Formula & Symmetry & experimental value & Theory & Remark & Pugh's ratio B/G & Longitudinal sound velocity [km/s] & Transverse speed of sound [km/s] & Mean sound speed [km/s] & Debye characteristic temperature [K] & Lower limit of lattice thermal conductivity [W/mK] \\
\hline
Ga2ZnCu & P21/m & - & r2SCAN meta-GGA & metallic, and in good metals electrons carry most of the heat & 5.06 & 3.92 & 1.55 & 1.76 & 211 & 0.63 \\
PdTe2O5 & C2/c & - & r2SCAN+rVV10 & - & 1.57 & 3.66 & 2.15 & 2.38 & 291 & 0.74 \\
GaIn4Mg15 & P4/mmm & - & r2SCAN meta-GGA & metallic, and in good metals electrons carry most of the heat & 1.90 & 4.74 & 2.63 & 2.93 & 313 & 0.71 \\
HoFeC2 & Amm2 & - & r2SCAN meta-GGA & metallic, and in good metals electrons carry most of the heat & 1.68 & 5.87 & 3.39 & 3.76 & 488 & 1.3 \\
V2FeO6 & C2/m & - & r2SCAN+U & - & 1.44 & 5.07 & 3.05 & 3.37 & 447 & 1.2 \\
antiperovskite Sr3SbN & - & - & r2SCAN+rVV10 & - & 1.21 & 4.76 & 2.99 & 3.29 & 324 & 0.66 \\
CuYTeS & P21/c & - & r2SCAN meta-GGA & - & 2.28 & 4.18 & 2.20 & 2.46 & 262 & 0.61 \\
FeB-type CuY & Pnma & Debye temperature = 260 K (calorimetric, calorimetry 2-80 K) & r2SCAN meta-GGA & metallic, and in good metals electrons carry most of the heat & 2.90 & 4.22 & 2.05 & 2.31 & 247 & 0.60 \\